DFT results

Task: estimate the DFT (r2SCAN) result for MgPtY (P-62m, no. 189).
Answer: B_0 91 GPa

As measured, GeMg2O4 (Pnma) has a bulk modulus of 120 GPa (Brillouin spectroscopy).
Q: What does DFT (r2SCAN) give for GeMg2O4 (Pnma, no. 62)?
A: The B_0 is 123 GPa.

Task: estimate the DFT (r2SCAN) result for LaP3O9·3H2O (P-6, no. 174).
Answer: B_0 43 GPa

Q: What does DFT (r2SCAN) give for In5Mg3 (I4/mmm, no. 139)?
A: The B_0 is 46 GPa.